First-principles data

| Compound | Symmetry | System | Theory | Remark | Calculated smallest valence-to-conduction band gap at the same k-point [eV] | measured |
|---|---|---|---|---|---|---|
| trigonal kalsilite (KAlSiO4) | - | -3% biaxial strain in the (0001) plane | PBEsol | - | 4.724 | - |
| monoclinic ordered Hf0.5Ti0.5SnS4 | C2/m | +4.5% shear strain between [100] and [010] | r2SCAN | - | 0.451 | - |
| CdCl2 | - | two-dimensional structure, +2% biaxial strain in its plane | PBE | - | 4.038 | - |
| AlN | - | two-dimensional structure | HSE06 | - | 4.796 | - |
| tetragonal ordered CuAl0.5In0.5Te2 | I-4 | - | r2SCAN | - | 0.959 | - |
| rhombohedral ordered Ga0.5Al1.5O3 | R3 | - | PBEsol | - | 4.860 | Ga0.5Al1.5O3 (alloy, R-3c): band gap = 7.88 eV (film, XPS energy-loss onset) |
| MoS2 | - | two-dimensional structure | HSE06@PBE | - | 2.390 | - |
| tetragonal ordered Hf0.75Zr0.25O2 | P-4m2 | +1.5% uniaxial strain along [100] | SCAN | - | 4.788 | - |
| orthorhombic ordered Hf0.25Ti0.75O2 | Cmmm | -1% biaxial strain in the (001) plane | HSE06 | - | 3.701 | - |
| hexagonal HfSiC2 | P6_3mc | - | r2SCAN | - | 1.392 | - |
| monoclinic ordered Sc0.25In0.25Al0.5N | P2/m | - | r2SCAN | - | 2.373 | - |
| tetragonal SrPbTi2O6 | P4/mmm | on the lattice of SrPbSn2O6 | r2SCAN | - | 2.003 | - |
| orthorhombic BiTaO4 | Pmn2_1 | - | WC | - | 2.723 | BiTaO4 (P-1): band gap = 3.06 eV (powder, UV-vis diffuse reflectance) |
| GeBi2Sb2Te7 | P3m1 | +2.25% shear strain between [1-100] and [0001] | HSE06@PBE | doubtful: the step to a band edge, which was taken from another method's bands, may not hold here | 0.452 | - |
| tetragonal Hf3GeO8 | P-4m2 | - | HSE06@PBE | - | 2.548 | - |
| orthorhombic Cd2SeSO8 | Amm2 | - | PBE | - | 2.249 | - |
| hexagonal La2O2S | - | -0.75% biaxial strain in the (0001) plane | PBE0 | - | 5.168 | - |
| SbBO3 | P21/m | - | HSE06@PBE | - | 5.452 | - |
| rhombohedral NaInO2 | R-3m | - | PBE0@PBE | - | 2.960 | NaInO2 (rhombohedral delafossite, R-3m): band gap = 3.9 eV (powder, diffuse reflectance spectroscopy) |
| tetragonal C5SiN8 | I-4 | - | PBE0@PBE | - | 2.948 | - |
| monoclinic CaPbZrTiO6 | Pm | +2% biaxial strain in the (010) plane | PBEsol | - | 2.984 | - |
| tetragonal AlTaO4 | I4_1md | - | HSEsol | - | 4.122 | - |
| Li2TaNbO6 | R3 | - | PW91 | - | 3.396 | - |
| cubic BeLa3PS4 | P-43m | - | GW (G0W0 from PBE) | - | 2.296 | - |
| tetragonal ordered Ba0.5Sr0.5Ti0.5Hf0.5O3 | I-4 | - | HSE06 | - | 4.132 | - |
| rock-salt KCl | Fm-3m | at 3 GPa | HSE06@PBE | - | 6.911 | KCl (NaCl type, Fm-3m) at ambient pressure: band gap = 8.5 eV |
| Pb3GeO4 | Cm | - | HSE06@PBE | - | 2.404 | - |
| orthorhombic ordered W0.25Mo0.75S2 | Pmm2 | +2.4% biaxial strain in the (010) plane | HSE06@PBE | - | 1.874 | - |
| cubic BaSnO3 | Pm-3m | - | WC | - | 0.780 | smallest direct gap = 3.5 eV (cubic perovskite, approximate) |
| hafnon (HfSiO4) | - | +2.4% uniaxial strain along [100] | HSE06@PBE | - | 7.501 | - |
| 3C-SiC | F-43m | +1% biaxial strain in the (111) plane | PBEsol+D3(BJ) | - | 4.426 | unstrained SiC (3C, F-43m): smallest direct gap = 5.8 eV (X5v-X1c critical point transition, assigned with band calculation, reflectivity) |
| Hf2TiSnO8 | Immm | - | B3LYP | - | 3.812 | - |